Simulation summary

According to HSE06 hybrid DFT, chalcopyrite AgGaTe2 has a computed max. energy gap near EF of 1.186 eV and a computed HOMO-LUMO energy gap ΔEHL of 1.186 eV. Measurements on AgGaTe2 (I-42d) find a band gap of 1.32 eV.

According to r2SCAN meta-GGA, the neutral boron vacancy (10-fold site) in B3 Co4 (C2/c, monoclinic) (supercell of 42 atoms) has an average outward movement of the atoms coordinating the defect site of 0.009 Å and a largest atomic shift in the host crystal of 0.074 Å.

According to Tersoff (force field), bct Si (I4/mmm, tetragonal) has an average volume per atom of 21.3 Å3/atom. Experiment gives Si (Fd-3m) a volume of 20.02 Å³/atom (300 K, diffraction).

According to r2SCAN meta-GGA, Te substituting for Ag in orthorhombic AgCNS (Pnnm) (1 in 8) has a substitution energy of 1.55 eV.

According to r2SCAN meta-GGA, Ti1 W1 (Cmme, orthorhombic) has an average volume per atom of 16.4 Å3/atom.

According to r2SCAN meta-GGA, the Au1 Cu2 Zn1 (100) surface (I-4m2, tetragonal) (thickness t = 3.8 Å) has a surface formation energy of 1.41 J/m².

According to DFT (PBEsol), a neutral O vacancy in NiCo2O4 (I41/amd) (28-atom cell) has a density of electronic states g(E) within roughly 0.4 eV on either side of the Fermi level of 0.681 states/eV per atom, a spin polarisation in the vicinity of the Fermi level of -53.11 %, a total magnetization of the cell of 7.999 Bohr magnetons and a maximum atom-resolved spin moment of 1.244 Bohr magnetons.

According to DFT (PBEsol), Co1 Fe3 Pt4 (P4/mmm, tetragonal) has a K0 of 238 GPa.

At the HSE06 hybrid DFT level, Ge1 Ni3 Si2 (P2_1/m, monoclinic) (remark: doubtful: it includes the strain energy of another functional's geometry) shows a formation energy per atom of -0.39 eV/atom.

According to r2SCAN meta-GGA, the neutral nitrogen vacancy in N1 Nb1 Ti3 (Pm-3m, cubic) (supercell of 35 atoms) has a density of electronic states g(E) within roughly 0.4 eV on either side of the Fermi level of 0.721 states/eV per atom.

At the r2SCAN meta-GGA level, nitrogen substituting for oxygen in fluorite PuO2 (1 of 16 replaced) (remark: doubtful: it includes the strain energy of another functional's geometry) shows a substitution energy of 2.55 eV.

At the PET-OMat-S (machine-learned potential) level, the Al3 Cu1 Ru1 (110) surface (I4mm, tetragonal) (thickness t = 8.8 Å) shows a surface formation energy of 1.22 J/m².

At the rVV10 level, a 2D form of CdI2-type SiS2 (1-layer slab) shows a conduction band minimum below the vacuum level of 5.26 eV.

According to r2SCAN meta-GGA, the neutral strontium self-interstitial in Ca1 Sr11 (P4/mmm, tetragonal) (24-atom simulation cell, Sr-rich chemical potentials) has an energy of formation of 2.07 eV.

At the BEEF-vdW level, La8GeTe4S3 (R-3m) shows a density of electronic states g(E) within roughly 0.4 eV on either side of the Fermi level of 0.584 states/eV per atom.

At the DFT (PBEsol) level, La4FeNiO8 (C2/m) shows a crystallographic density Dx of 7.120 g/cm^3, an average nearest-neighbor distance of 2.119 Å, a lattice parameter along the a axis of 13.03 Å, a lattice parameter b of 5.226 Å, a c lattice constant of 5.466 Å and a β (conventional cell) of 90.40 degrees.

At the r2SCAN meta-GGA level, germanium substituting for phosphorus (site 4 of 6) in As1 Ga7 P6 (Cm, monoclinic) (1 of 12 replaced) shows a substitution energy of 1.75 eV.

At the HSE06 hybrid DFT level, Pb1 S1 Se1 Sn1 (P2/m, monoclinic) shows a computed HOMO-LUMO energy gap ΔEHL of 0.089 eV.

According to r2SCAN meta-GGA, silicon substituting for nickel in ilmenite-type NiTiO3 (1 of 8 replaced) (remark: not the ground state) has a computed max. energy gap near EF of 1.776 eV and a computed HOMO-LUMO energy gap ΔEHL of 0.000 eV.

According to PET-OMat-S (machine-learned potential), the Cr1 N1 Si1 Ti1 (11-20) surface (R3m, rhombohedral) (thickness t = 5.8 Å) has a surface formation energy of 1.65 J/m².

At the r2SCAN+SOC level, the CsCl-type LuCd (110) surface (thickness t = 7.7 Å) shows a computed E_gap of 0.00 eV.

At the DFT-LDA level, chlorine substituting for oxygen (site 4 of 4) in O8 P2 Sr1 Ti1 (C2/c, monoclinic) (doped with 6.25% chlorine) shows a computed max. energy gap near EF of 2.769 eV and a computed HOMO-LUMO energy gap ΔEHL of 0.000 eV. When undoped O8 P2 Sr1 Ti1 (phase not stated) is measured, the optical gap is 3.6 eV (UV absorption edge, UV-Vis absorption).

At the r2SCAN-L level, Ir3 Se2 Te4 (C2/m, monoclinic) (remark: doubtful: it includes the strain energy of another functional's geometry) shows a formation energy per atom of -0.34 eV/atom.

At the DFT (PBEsol) level, the (110) surface of Sc3Zr (P4/mmm) (6.8 Å film) shows a work function Φ of 3.21 eV.

At the DFT (PBEsol) level, the Ge1 O4 Zr1 (010) surface (P2_1/c, monoclinic) (thickness t = 4.7 Å) shows a computed E_gap of 2.88 eV.

At the DFT (PBEsol) level, the (10-11) surface of Au4Zn (R-3m) (10.0 Å film) shows a density of electronic states g(E) within roughly 0.2 eV on either side of the Fermi level of 0.314 states/eV per atom.

At the PET-OMat-S (machine-learned potential) level, Y4Co2Ni6SiGe7 (I-42m) shows a transverse acoustic velocity vT in polycrystalline form of 2.618 km s⁻¹ and a Debye characteristic temperature from elastic data of 347.9 K.

At the r2SCAN meta-GGA level, silver substituting for copper in Cu1 P1 Zr2 (Amm2, orthorhombic) (1 of 7 replaced) shows a lattice parameter along the a axis of 3.689 Å, a lattice parameter b of 3.733 Å, a c lattice constant of 10.07 Å, a mean distance between the dopant and its 2 nearest neighbours of 2.499 Å and a relative change in mean atomic volume of 1.451 %.

According to r2SCAN meta-GGA, LaBiTe (Pnma) has a formation energy per atom of -1.37 eV/atom.

At the r2SCAN meta-GGA level, neutral antisite tantalum on the tungsten sublattice (next to 1 Mo and 7 Ta) in Mo1 Ta5 W6 (Immm, orthorhombic) (supercell of 24 atoms) shows an average outward movement of the atoms coordinating the defect site of 0.025 Å and a largest atomic shift in the host crystal of 0.030 Å.

At the r2SCAN+rVV10 level, hydrogen substituting for nitrogen in C1 Cr1 N1 Nb1 (P4/mmm, tetragonal) (1 of 8 replaced) shows a density of electronic states g(E) within roughly 0.4 eV on either side of the Fermi level of 0.332 states/eV per atom, a total magnetization of the cell of 0.000 Bohr magnetons and a maximum atom-resolved spin moment of 2.665 Bohr magnetons.

According to HSE06 hybrid DFT, the Ag1 In2 Na1 Te4 (100) surface (I-42m, tetragonal) (thickness t = 16.0 Å) has a surface formation energy of 0.50 J/m².